Simulation summary

MgCd5S2Te4 (Cm), neutral Te vacancy (site 3 of 4), 24-atom cell by r²SCAN0 → calculated widest gap near the Fermi level 2.279 eV, calculated gap between filled and empty levels 2.279 eV
monoclinic Gd2GeO5 (P21/c, no. 14) by DFT-PBEsol → calculated widest gap near the Fermi level 3.266 eV, calculated gap between filled and empty levels 3.266 eV
K2SrZn2S4 (C2/m), Sb substituting for S (3-fold site), 1 in 24 by DFT-HSE06 → calculated widest gap near the Fermi level 1.649 eV, calculated gap between filled and empty levels 1.064 eV, net spin moment of the cell 1 μB, largest spin moment on one atom 0.348 μB
monoclinic AgS2Y (P2/m, no. 10), Cu substituting for Ag, 1 out of 8 by DFT-HSE06 → calculated widest gap near the Fermi level 2.688 eV, calculated gap between filled and empty levels 2.688 eV
cotunnite hafnium oxide (Pnma, no. 62), Gd substituting for Hf, doped with 12.5% gadolinium by DFT-r2SCAN → calculated widest gap near the Fermi level 3.483 eV, calculated gap between filled and empty levels 0.301 eV [experiment: undoped HfO2 (P21/c): band gap = 5.9 eV]
orthorhombic AlAsGa2P2 (Pmm2, no. 25), neutral Ga vacancy (site 4 of 4), 24-atom host supercell by DFT-HSE06 → calculated widest gap near the Fermi level 1.371 eV, calculated gap between filled and empty levels 0.000 eV
monoclinic LaSbO4 (lanthanum orthoantimonate) (C2/c, no. 15), P substituting for O (4-fold site), 1 out of 16 by DFT-HSE06 (remark: doubtful) → calculated widest gap near the Fermi level 1.382 eV
orthorhombic MnSeO4 (manganese selenate) (Pnma, no. 62), N substituting for O (2-fold site), doped with 3.12% nitrogen by DFT-HSE06 (remark: not the ground state) → calculated widest gap near the Fermi level 2.036 eV, calculated gap between filled and empty levels 2.036 eV, net spin moment of the cell 39 μB, largest spin moment on one atom 4.413 μB
rhombohedral CsHSe (R3m, no. 160) by DFT-HSE06 → calculated widest gap near the Fermi level 3.654 eV, calculated gap between filled and empty levels 3.654 eV
Cu2ZnSnS4 (I-42m), Y substituting for Sn, 1 in 4 by optB88-vdW → calculated widest gap near the Fermi level 0.364 eV, calculated gap between filled and empty levels 0.000 eV
monoclinic As6In8PSb (Cm, no. 8), neutral In vacancy (site 3 of 8), 32-atom host supercell by DFT-HSE06 → calculated widest gap near the Fermi level 0.305 eV, calculated gap between filled and empty levels 0.000 eV
CuInAl4O8 (F-43m), neutral F interstitial, 28-atom cell by r²SCAN+D4 → calculated widest gap near the Fermi level 0.958 eV, calculated gap between filled and empty levels 0.029 eV
YAlO3 (Pnma), Sn substituting for Y, 1 in 8 by DSH → calculated widest gap near the Fermi level 3.037 eV, calculated gap between filled and empty levels 2.340 eV, net spin moment of the cell 1 μB, largest spin moment on one atom 0.451 μB
triclinic Bi3S2Sb3Te7 (P1, no. 1), As substituting for Te (site 1 of 7), 1 out of 14 by mBEEF → calculated widest gap near the Fermi level 0.391 eV, calculated gap between filled and empty levels 0.000 eV
tetragonal Po3Ra (P4/mbm, no. 127), Bi substituting for Po (6-fold site), 1 out of 24 by DFT-PBEsol → calculated widest gap near the Fermi level 0.331 eV, calculated gap between filled and empty levels 0.000 eV
monoclinic F5KN2O2S (P21/m, no. 11), Cl substituting for O (2-fold site), 1 out of 8 by r²SCAN+D3(BJ) → calculated widest gap near the Fermi level 1.511 eV, calculated gap between filled and empty levels 1.230 eV
SC16 GaAs (Pa-3), Ir substituting for Ga, 1 in 16 by DFT-HSE06 → calculated widest gap near the Fermi level 0.404 eV, calculated gap between filled and empty levels 0.000 eV [experiment: undoped GaAs (phase not stated): band gap = 1.43 eV (E0 gap)]
cubic At6Fr2Th (Fm-3m, no. 225), Cl substituting for At, 1 out of 24 by DFT-HSE06 → calculated widest gap near the Fermi level 3.546 eV, calculated gap between filled and empty levels 3.546 eV
AsP, Ge substituting for As in a sheet, 25% Ge by DFT (LDA) (remark: doubtful) → calculated widest gap near the Fermi level 0.709 eV
monoclinic Al2Ga4P3Sb3 (Cm, no. 8), Si substituting for Al (next to 4 Sb), doped with 16.7% silicon by DFT-r2SCAN → calculated widest gap near the Fermi level 0.839 eV, calculated gap between filled and empty levels 0.000 eV
monoclinic Ag2Cs3KSb2 (Pm, no. 6) by DFT (LDA) → calculated widest gap near the Fermi level 0.977 eV, calculated gap between filled and empty levels 0.977 eV
Sr2H2BrI (P4mm), S substituting for Br, 1 in 4 by RS-DDH → calculated widest gap near the Fermi level 2.682 eV, calculated gap between filled and empty levels 2.145 eV, net spin moment of the cell 1 μB, largest spin moment on one atom 0.482 μB
monoclinic Mg2Ni3O8 (C2/m, no. 12), N substituting for O (next to 1 Mg and 2 Ni), 1 out of 16 by DFT-HSE06 → calculated widest gap near the Fermi level 2.442 eV, calculated gap between filled and empty levels 2.442 eV, net spin moment of the cell 1 μB, largest spin moment on one atom 0.806 μB
tetragonal ordered Ga0.25Al0.75N (P-4m2, no. 115), Zn substituting for Al (site 2 of 2), 1 out of 24 by DD-r²SCANH → calculated widest gap near the Fermi level 4.084 eV, calculated gap between filled and empty levels 0.793 eV, net spin moment of the cell 1 μB, largest spin moment on one atom 0.176 μB [experiment: Ga0.25Al0.75N (alloy, wurtzite, P63mc): band gap = 5.25 eV (film, 300 K, deep-UV photoluminescence)]
monoclinic As2Se3 (arsenic triselenide) (C2/m, no. 12), Ga substituting for As (3-fold site), 1 out of 12 by DFT-HSE06 → calculated widest gap near the Fermi level 1.172 eV, calculated gap between filled and empty levels 1.172 eV [experiment: undoped As2Se3 (amorphous): optical gap = 1.77 eV]
trigonal AsCaMg2P (P3m1, no. 156), neutral As self-interstitial, 30-atom host supercell by DD-RSH-CAM → calculated widest gap near the Fermi level 1.110 eV, calculated gap between filled and empty levels 0.000 eV, net spin moment of the cell 1 μB, largest spin moment on one atom 0.211 μB
monoclinic Al3GaN3P (Cm, no. 8), neutral Ga vacancy (next to 4 N), 32-atom host supercell by RS-DDH (remark: doubtful: the moment doesn't fit the electron count, so bands are partly filled on this k-mesh) → calculated widest gap near the Fermi level 0.583 eV, calculated gap between filled and empty levels 0.000 eV, net spin moment of the cell 2 μB, largest spin moment on one atom 0.514 μB
monoclinic ordered In0.375Al0.625N (Cm, no. 8), Sn substituting for Al (site 4 of 5), 1 out of 10 by DFT-PBEsol → calculated widest gap near the Fermi level 1.268 eV, calculated gap between filled and empty levels 0.000 eV
SnSi6 (Cm), neutral Si-on-Sn antisite (site 1 of 2), 42-atom cell by HISS → calculated widest gap near the Fermi level 0.661 eV, calculated gap between filled and empty levels 0.661 eV
anti-bixbyite zinc nitride by rev-vdW-DF2+U → calculated widest gap near the Fermi level 0.215 eV, calculated gap between filled and empty levels 0.215 eV [experiment: Zn3N2 (cubic anti-bixbyite, Ia-3): band gap = 1.15 eV (film, optical transmittance and reflectance)]
rhombohedral GaIn3N5Sc (R3m, no. 160), Al substituting for In (site 1 of 3), 1 out of 9 by HLE17 → calculated widest gap near the Fermi level 1.078 eV, calculated gap between filled and empty levels 1.078 eV
In4AlPAs4 (Cm), neutral Ar interstitial, 30-atom cell by HSE06@PBE → calculated widest gap near the Fermi level 0.938 eV, calculated gap between filled and empty levels 0.938 eV